Simulation summary

formula  symmetry  system  theory  result  measured
CsF2Tl  No. 15  -  r²SCAN+rVV10  bulk modulus 24 GPa  -
AgBK2Se4  No. 2  -  r²SCAN+rVV10  net moment 0.0 μB/atom  -
Fe2Ti  No. 227  spin-unpolarized  PBE  volume 12 Å³/atom  Fe2Ti (P63/mmc): volume 13.00 Å³/atom (diffraction)
ZrCd2Tl  P4/mmm  -  r2SCAN  bulk modulus 86 GPa  -